Simulation summary

We ran PET-MAD, Reuss's bound at 300 K (on a structure that the potential relaxed and DFT didn't) on tetragonal ThRuPN (space group P4/nmm, #129) and found that its Reuss-averaged bulk modulus BR at room temperature (ML potential) is 101 GPa.
When cubic La5Pt3Al2 (space group I213, #199) is calculated with a learned potential, Reuss's bound at 300 K, on a structure that the potential relaxed and DFT didn't, the Reuss-averaged bulk modulus BR at room temperature (ML potential) is 73.3 GPa.
We ran a learned potential, Reuss's bound at 300 K, on a structure that the potential relaxed and DFT didn't on cubic La4AlSe3 (space group Pm-3m, #221) and found that its Reuss-averaged bulk modulus BR at room temperature (ML potential) is 68.4 GPa.
When Re3C (space group P63/mmc) is calculated with a learned potential, Reuss's bound at 300 K, on a structure that the potential relaxed and DFT didn't, the Reuss-averaged bulk modulus BR at room temperature (ML potential) is 376.8 GPa.
We ran a learned potential, Reuss's bound at 300 K, on a structure that the potential relaxed and DFT didn't on Pd3Al7 (space group Im-3m) and found that its Reuss-averaged bulk modulus BR at room temperature (ML potential) is 116.8 GPa.
When CuZn2Ga (space group Pnma) is calculated with a learned potential, Reuss's bound at 300 K, on a structure that the potential relaxed and DFT didn't, the Reuss-averaged bulk modulus BR at room temperature (ML potential) is 68.7 GPa.
We ran a learned potential, Reuss's bound at 300 K, on a structure that the potential relaxed and DFT didn't on hexagonal tantalum nitride (TaN) (space group P-62m, #189) and found that its Reuss-averaged bulk modulus BR at room temperature (ML potential) is 321 GPa. In experiments on TaN (P-62m), the bulk modulus is 288 GPa (powder, synchrotron X-ray diffraction in a diamond anvil cell).
We ran PET-OMat, Reuss's bound at 300 K, on a structure that the potential relaxed and DFT didn't on BaRhSi3 (space group I4mm) and found that its Reuss-averaged bulk modulus BR at room temperature (ML potential) is 93 GPa.